Compound	Symmetry	System	Method	Remark	Result	experiment
VMoGe4	Pmc21	-	rSCAN	-	formation energy -0.13 eV per atom	-
W3NbS4Te4	Pm	+2.4% biaxial strain in the (010) plane	PBE+D3(BJ)	-	volume per atom 22.4 Å³/atom	-
Sc3AlO6	R3	-	SevenNet-0 (machine-learned potential)	-	formation energy -3.41 eV per atom	-
VNbAs2Cl2	P2/m	-	DFT-PBEsol	-	formation energy -0.64 eV per atom	-
Re6IrPd	P-6m2	-	DFT-PBE	-	formation energy -0.14 eV per atom	-
In3GaPSb3	Pmm2	-	DFT-PBEsol	without LO-TO splitting	top zone-centre optical mode 279 1/cm	-
CoCu	P4/mmm	-	DFT-PBEsol	-	mass density 9.253 g/cm3; mean NN distance 2.436 angstrom	-
LaAl3O6	R3	-	MACE-MPA-0 (machine-learned potential)	-	GH 95.41 GPa; Young's modulus (Voigt–Reuss–Hill average) 244.8 GPa; C11 364.7 GPa; C12 133.3 GPa; C13 90.80 GPa; C33 339.0 GPa	-
CoAl3	P4/mmm	+2.4% strain along [100], no Poisson relaxation	EAM (force field)	-	frequency of the lowest Γ-point optical mode (negative values denote imaginary frequencies) 119.2 1/cm	-
ZnCu	P4mm	-	PET-OMAD-S (machine-learned potential)	-	formation energy -0.08 eV per atom	ZnCu (β′, Pm-3m): formation enthalpy -23.45 kJ/mol (298 K)
Na2MnFeF6	C2/m	-	DFT-PBEsol	not the ground state	total magnetic moment per atom 0.90 Bohr magnetons per atom	-
rock-salt PbTe	Fm-3m	-	WC	-	volume per atom 33.3 Å³/atom	volume 33.73 Å³/atom (diffraction)
hcp K	P63/mmc	-	DFT-PBE	-	density of states within about 0.2 eV of the Fermi energy 0.757 states/eV per atom; average electron speed at the Fermi level 7.877 10⁵ m/s; total energy with respect to the body-centered cubic phase -7.29 meV atom⁻¹	-
MgCdZn2S4	P3m1	P3m1 order with 20% unlike pairs	PET-OMat-S (machine-learned potential)	-	volume per atom 22.4 Å³/atom	-
ReSSe	-	nanosheet, lattice parameters set to WSSe values	DFT-PBE	-	total magnetic moment per atom 0.20 Bohr magnetons per atom	-
W3Mo2Si10	Fmmm	uniaxially strained by +1.5% along [100]	DFT-PBE	-	density of states within about 0.4 eV of the Fermi energy 0.123 states/eV per atom	-
CuAlI3Br	Cm	-	PBE+D3(BJ)	-	largest Cu–ligand distance in the first coordination shell 2.840 angstrom	-
TiMoTe4	P-6m2	(0001)-plane biaxial strain: -1.2%	rVV10	-	out-of-plane strain ε⊥ for the (0001) orientation 0.966 %	-
tetragonal STO	-	-	DFT-HSE06	-	computed minimum direct band gap 3.437 eV	band gap 3.26 eV (perovskite, single crystal, 3 K, optical absorption)
Ba3ZrTi2S9	P4mm	-	DFT-PBEsol	-	volume per atom 22.7 Å³/atom	-
TiTaO4	I-4m2	-	DFT-HSE06	-	computed band gap 0.00 eV	-
Cd3S2Se	I4/mmm	-	DFT-PBEsol	-	formation energy -0.52 eV per atom	-
lutetium chromite	R-3c	-	DFT-PBEsol	-	direction-averaged hole mass mh (harmonic mean) 7.692 m₀; largest local spin magnetic moment μ_spin 2.509 Bohr magnetons	LuCrO3 (orthorhombic perovskite (GdFeO3 type), Pnma): ordered moment 2.76 μB (for Cr, 1.5 K, neutron powder diffraction)
Rb3Na2Br5	I4/mmm	-	DFT-PBE	-	volume per atom 37.7 Å³/atom	-